First-principles data

## Sb2Se2Te [R-3m], S substituting for Te, 1 in 7
r2SCAN+D3(BJ) results
computed largest gap near EF: 0.513 eV
computed highest occupied to lowest unoccupied eigenvalue gap: 0.513 eV

## rutile SnO2 [P42/mnm]
DFT-HSE06 results
computed largest gap near EF: 2.905 eV
computed highest occupied to lowest unoccupied eigenvalue gap: 2.905 eV
experimental value: band gap = 3.8 eV (rutile, powder, UV-vis-NIR diffuse reflectance)

## Be2Zn5S4Se3 [R3m], Bi substituting for Se (site 1 of 3), 1 in 9
DFT-HSE06 results
remark: doubtful: a missing or small moment may come from starting with too little spin, or none
computed largest gap near EF: 1.445 eV
net magnetic moment of the simulation cell (spin only): 0.000 μB
largest local magnetic moment (spin contribution): 0.000 μB

## HgS2Zr [R-3m, rhombohedral], neutral mercury vacancy, 28-atom host supercell
LC-ωPBE results
computed largest gap near EF: 4.015 eV
computed highest occupied to lowest unoccupied eigenvalue gap: 4.015 eV

## Br4Cl2PdRb2 [I4/mmm, tetragonal]
DFT-HSE06 results
computed largest gap near EF: 1.362 eV
computed highest occupied to lowest unoccupied eigenvalue gap: 1.362 eV

## Cd2P3SbSn2 [C2, monoclinic], substitutional selenium on the phosphorus site (site 2 of 2), 1/12 substitution
DFT-r2SCAN results
computed largest gap near EF: 0.307 eV
computed highest occupied to lowest unoccupied eigenvalue gap: 0.000 eV

## Na2O6TeZr [R-3, rhombohedral], substitutional vanadium on the zirconium site, 1/4 substitution
DD-RSH-CAM results
remark: doubtful
computed largest gap near EF: 5.030 eV

## Ga4Sb2SnTe [I-42m, tetragonal], substitutional iodine on the tellurium site, 1/4 substitution
DFT-HSE06 results
computed largest gap near EF: 0.576 eV
computed highest occupied to lowest unoccupied eigenvalue gap: 0.000 eV

## monoclinic LaO4Ta, substitutional lead on the tantalum site, 25% Pb-doped
DFT-HSE06 results
computed largest gap near EF: 2.047 eV
computed highest occupied to lowest unoccupied eigenvalue gap: 1.735 eV
net magnetic moment of the simulation cell (spin only): 1 μB
largest local magnetic moment (spin contribution): 0.472 μB

## Pb6S2Se3Te [P-1, triclinic], neutral sulfur vacancy, 36-atom host supercell
DFT-r2SCAN results
computed largest gap near EF: 0.457 eV
computed highest occupied to lowest unoccupied eigenvalue gap: 0.457 eV

## NbS3-I, substitutional chromium on the niobium site (site 1 of 2), 1/8 substitution
DFT (LDA) results
computed largest gap near EF: 0.361 eV
computed highest occupied to lowest unoccupied eigenvalue gap: 0.361 eV
experimental value: undoped NbS3 (P-1): band gap = 1.0 eV (photoconduction edge)

## In3Ga3Al2N8 [C222], B substituting for Al, 1 in 4
DD-r2SCANH results
computed largest gap near EF: 2.524 eV
computed highest occupied to lowest unoccupied eigenvalue gap: 2.524 eV

## S2Se3TeZn6 [P-4m2, tetragonal], neutral zinc vacancy (site 2 of 3), 24-atom host supercell
r2SCAN+D3(BJ)-ATM results
remark: doubtful: the cell, or its vacuum, may be too small for this result
computed largest gap near EF: 0.787 eV
computed highest occupied to lowest unoccupied eigenvalue gap: 0.787 eV

## Mg2Cd2ZnTe5 [I-4m2], neutral Zn vacancy, 50-atom cell
DFT-HSE06 results
computed largest gap near EF: 1.865 eV
computed highest occupied to lowest unoccupied eigenvalue gap: 0.000 eV
largest local magnetic moment (spin contribution): 0.210 μB

## delafossite AgAlO2 [R-3m, rhombohedral]
DD-r2SCANH results
computed largest gap near EF: 3.338 eV
computed highest occupied to lowest unoccupied eigenvalue gap: 3.338 eV
experimental value: optical gap = 3.6 eV (powder, diffuse reflectance)

## S5SeZn6 [C222, orthorhombic], neutral sulfur vacancy (site 1 of 3), 24-atom host supercell
DFT-HSE06 results
computed largest gap near EF: 2.349 eV
computed highest occupied to lowest unoccupied eigenvalue gap: 2.349 eV